Calculated properties

When Tc2FeGe3 (Cmmm) is calculated with r2SCAN, the magnetic moment is 0.00 μB per atom.
We ran r²SCAN+rVV10 on triclinic Bi3InTa4O16 (P1) and found that its magnetic moment is 0.00 μB per atom.
We ran HSE06+D3 on rhombohedral NbSe7F48 (R-3) (remark: the magnetic order is undecided) and found that its magnetic moment is 0.02 μB per atom.
When trigonal YSc15In32O72 (P3) is calculated with r2SCAN, the magnetic moment is 0.00 μB per atom.
We ran r²SCAN+rVV10 on rhombohedral Mn5Ni8Sn3 (R-3m) and found that its magnetic moment is 1.43 μB per atom.
We ran r2SCAN on Lu17Al6WO36 (P1) (remark: the magnetic order is undecided) and found that its magnetic moment is 0.05 μB per atom.
We ran r²SCAN+U+rVV10 on triclinic CuNiCr2O8 (P-1) and found that its magnetic moment is 0.00 μB per atom.
When tetragonal CoIn4 (P4/mmm) is calculated with r2SCAN, the magnetic moment is 0.00 μB per atom.
When C15 TmPt2 is calculated with r2SCAN (remark: 4f moments left out), the magnetic moment is 0.00 μB per atom.
When MoBe4Cd3Sn8P16 (I-4) is calculated with r2SCAN, the magnetic moment is 0.12 μB per atom.
We ran HSE06 on CdAl4As4S (Pmn21) and found that its magnetic moment is 0.00 μB per atom.
When chalcopyrite CuInSe2 (I-42d) is calculated with r2SCAN, the magnetic moment is 0.00 μB per atom.
We ran HSE06 on tetragonal BaAg2SiSe4 (I-42m) and found that its magnetic moment is 0.00 μB per atom.
We ran r2SCAN on Sc4SbS2 (Cmcm) and found that its magnetic moment is 0.00 μB per atom.
We ran r²SCAN+rVV10 on litharge (PbO) and found that its magnetic moment is 0.00 μB per atom.
When Ba16Zr3Ti12ReO48 (R3m) is calculated with r2SCAN, the magnetic moment is 0.00 μB per atom.
We ran r2SCAN on hexagonal DyMn6Sn6 (P6/mmm) (remark: 4f moments left out; the magnetic order is undecided) and found that its magnetic moment is 0.00 μB per atom. In experiments on it, the saturation moment per atom is 0.2385 μB (4.2 K, high-field free-powder magnetisation).
We ran r²SCAN+rVV10 on CsHf2Cl9 (P2/c) and found that its magnetic moment is 0.00 μB per atom.
We ran r2SCAN on cubic Sm3Ga5O12 (Ia-3d) (remark: 4f moments left out) and found that its magnetic moment is 0.00 μB per atom.
We ran r2SCAN on La3Co2Al3 (C2/m) and found that its magnetic moment is 0.00 μB per atom.
When orthorhombic MnAl6 is calculated with LDA, the magnetic moment is 0.00 μB per atom.
When rhombohedral K2Sn2O3 is calculated with rev-vdW-DF2, the magnetic moment is 0.00 μB per atom.
When rhombohedral Sr3Al2O6 (R-3c) is calculated with r2SCAN, the magnetic moment is 0.00 μB per atom.
We ran r2SCAN on Pu2C3-type Th2C3 and found that its magnetic moment is 0.00 μB per atom.